Computed values

SrO2 [Pna21], on the lattice of CaO2
functional: DFT (PBEsol)
theoretical electronic band gap: 3.85 eV

BaSrAsI [#160], +1.6% biaxial strain in (112̄0), no Poisson relaxation
functional: MACE-MPA-0 (machine-learned potential)
E_strain: 2.755 meV/atom
average in-plane stress (σxx + σyy)/2 (tensile > 0): 0.625 GPa

Sc₃Bi₂Se [#12]
functional: BEEF-vdW
density of states N(E) averaged over approximately EF ± 0.4 eV: 0.509 states/eV per atom

ZnInAl3 [Cm]
functional: DFT (PBEsol)
calculated density: 4.547 g cm⁻³
mean nearest-neighbor separation: 2.622 Å
lattice parameter a: 5.709 Å
lattice parameter b: 5.712 Å
length of lattice vector c: 6.457 Å
lattice parameter β (conventional cell): 115.1 deg

Cd₂Cl₃Br [#25]
functional: r2SCAN+D3(BJ)
directional harmonic mean hole mass ⟨1/mh*⟩⁻¹: 0.892 m_0

Cs₂CaMgAs₂ [#115]
functional: HISS
theoretical direct band gap: 2.257 eV
Hill shear modulus: 14.21 GPa
isotropic Young's modulus in the Voigt–Reuss–Hill (VRH) scheme: 35.18 GPa
elastic stiffness coefficient c11: 51.53 GPa
elastic stiffness coefficient c12: 11.92 GPa
elastic stiffness coefficient c13: 13.09 GPa

Mo₂SeTe₃ [#6], +3% uniaxial strain parallel to [100]
functional: r2SCAN+D3(BJ)
lowest Γ-point phonon frequency excluding acoustic modes (imaginary reported as negative): 96.67 cm^-1

Na₂TaBiO₆ [#146], -1.6% biaxial strain parallel to (101̄0)
functional: DD-r2SCANH
theoretical electronic band gap: 3.44 eV

Au₃NbSe₄ [#215]
functional: DFT (PBEsol)
lowest Γ-point phonon frequency excluding acoustic modes (imaginary reported as negative): 34.52 cm^-1

Ba₃PbSn₂O₉ [#164]
functional: hybrid DFT (HSE06)
remark: without LO-TO splitting
ω_max(Γ): 753 cm^-1

PtAu₄ [#87], +0.75% biaxial strain parallel to (100)
functional: hybrid DFT (HSE06)
theoretical electronic band gap: 0.00 eV

CdB₂GeO₆ [#148], same cell size and shape as MgB₂GeO₆
functional: GW (G0W0 from r2SCAN)
theoretical direct band gap: 7.513 eV

Cd₂Zn₃S₂Te₃ [#160], +2.4% biaxial strain parallel to (0001)
functional: Stillinger-Weber (force field)
E_strain: 10.34 meV/atom
average in-plane stress (σxx + σyy)/2 (tensile > 0): 2.446 GPa

Mg₃ZnO₄ [#156], +1% uniaxial strain parallel to [0001]
functional: DFT (PBEsol)
V/N: 11.9 Å³ per atom

InAl₂PAs₂ [#156], +1% uniaxial strain parallel to [0001]
functional: DFT (r2SCAN)
lowest Γ-point phonon frequency excluding acoustic modes (imaginary reported as negative): 54.02 cm^-1
directionally averaged lattice thermal conductivity κL at room temperature: 21.92 W/m·K
lattice contribution to the thermal conductivity normal to the c axis at room temperature: 25.75 W/m·K
lattice contribution to the c-axis thermal conductivity at room temperature: 14.25 W/m·K
isotropic average of the lattice thermal conductivity tensor at room temperature in the absence of isotopic disorder: 21.94 W/m·K

MgRuAs [#129]
functional: DFT (r2SCAN)
basal-plane resistivity due to electron-phonon scattering at room temperature: 63.99 uOhm cm
e-ph resistivity at room temperature (I ∥ c): 231.3 uOhm cm
electron-phonon coupling constant λ: 1.215
300 K electron mean free path: 2.057 nm

GaS [#166], under +2.25% shear between [112̄0] and [0001]
functional: BEEF-vdW
lowest Γ-point phonon frequency excluding acoustic modes (imaginary reported as negative): 67.85 cm^-1

chalcopyrite MgSiAs2 [I-42d]
functional: sX-LDA
theoretical direct band gap: 1.547 eV
experimental value: optical gap 1.83 eV (at an unstated temperature)

Nb2Ru3Co [R-3m]
functional: DFT (r2SCAN)
lowest Γ-point phonon frequency excluding acoustic modes (imaginary reported as negative): -131.9 cm^-1

Ta₃Mo₃Al₂C₄ [#164]
functional: DFT (PBEsol)
density of states N(E) averaged over approximately EF ± 0.4 eV: 0.463 states/eV per atom
Hill shear modulus: 141.9 GPa
isotropic Young's modulus in the Voigt–Reuss–Hill (VRH) scheme: 354.3 GPa
elastic stiffness coefficient c11: 419.1 GPa
elastic stiffness coefficient c12: 144.2 GPa
elastic stiffness coefficient c13: 152.1 GPa

MnIr₃ [#123]
functional: MACE-MPA-0 (machine-learned potential)
remark: not the ground state
V/N: 14.1 Å³ per atom

Cs2Sn2Cl5I [Amm2]
functional: DFT (PBEsol)
average electron effective mass: 0.20 m_0

BaGeP₂Se₈ [#12]
functional: DFT (PBEsol)
V/N: 24.8 Å³ per atom

SrCaGe₂Se₄ [#10], +1.2% biaxial strain parallel to (001)
functional: DFT (PBEsol)
E_strain: 1.820 meV/atom
average in-plane stress (σxx + σyy)/2 (tensile > 0): 0.967 GPa